Formula; Space group; expt.; Method; Volume [Å³ per atom]
BaAg2GeS4; I-42m, no. 121; volume = 23.36 Å³/atom (diffraction); r2SCAN; 23.7
KNi4H2Se2; Cmmm, no. 65; -; PBE; 14.0
Hg3Te2Cl2; I213; volume = 29.01 Å³/atom (diffraction); r2SCAN+rVV10; 28.8
Cr2IBrCl2; Pm, no. 6; -; r2SCAN+rVV10; 26.9